DFT results

1. GaAl2P3 (P31m), (10-10) surface, 11.6 Å film: hybrid DFT (HSE06) ionization potential 6.14 eV
2. Al3 Mn1 Sc3 Si2 (P31m), Ge substitutional on Si (Ge(Si)), 1/6 substitution: DFT (r2SCAN) (remark: not the ground state; doubtful: the cells may differ in a second way, such as a distortion that only some of them made, so their differences needn't come from the stated change) substitution energy -0.20 eV
3. Mn1 O6 Pd2 (P-31m): DFT (r2SCAN) net magnetic moment 0.33 μB per atom
4. Te1 Zn1 (R-3m), neutral Zn-site vacancy (V(Zn)), 28-atom supercell: DD-r²SCANH (remark: doubtful) net spin moment of the cell 2 μB
5. WAl3 (C2/m), Zr substituting for W (11-fold site), 6.25% Zr: r²SCAN+SOC density of states within about 0.4 eV of the Fermi level 0.224 states/eV per atom
6. In2AlNAs2 (P3m1): DFT (PBEsol) elastic Debye temperature 281.4 K
7. Nb2 S5 Te3 W2 (P3m1), neutral Te antisite on the S site (Te(S)) (site 5 of 5), 36-atom simulation cell, with respect to the elemental phases: r²SCAN+D3(BJ) formation energy 1.06 eV
8. Na4MgSi2Se6 (C2), neutral Se vacancy (site 1 of 3), 26-atom cell: DD-r²SCANH calculated widest gap near the Fermi level 3.482 eV, calculated gap between filled and empty levels 3.482 eV [measured: undoped Na4MgSi2Se6 (C2): band gap = 2.85 eV (UV-vis-NIR diffuse reflectance)]
9. Cl1 F2 Ge1 Rb1 (P2_1/m), (010) face, d_slab = 12.0 Å: hybrid DFT (HSE06) surface energy 0.11 J/m²
10. Mg2 Tl1 (P-62m), (10-10) face, d_slab = 21.1 Å: CHGNet 0.3.0 (machine-learned potential) surface energy 0.25 J/m²
11. As2 Ga1 In2 P1 (Pm), S substitutional on As (S(As)) (site 4 of 4), 1/8 substitution: optB88-vdW (remark: doubtful: it includes the strain energy of another functional's geometry) substitution energy -0.60 eV
12. Ga8Te5SeS2 (Pm): rev-vdW-DF2 formation energy -0.43 eV per atom
13. Ag1 Cu1 Hg1 S4 Si1 (Pc): PET-OMat-S (machine-learned potential) volume 21.2 Å³ per atom
14. Ag1 Au1 Ta1 (P4/nmm): DFT (PBEsol) volume 17.0 Å³ per atom
15. Pd1 Rh5 Se8 (I-4m2), neutral Se antisite on the Rh site (Se(Rh)) (4-fold site), 28-atom simulation cell, with respect to the elemental phases: DFT (r2SCAN) formation energy 1.73 eV
16. Ga2 Mg2 S2 Se3 (P-3m1), 2D sheet, layer count 1: HISS ionization potential 5.66 eV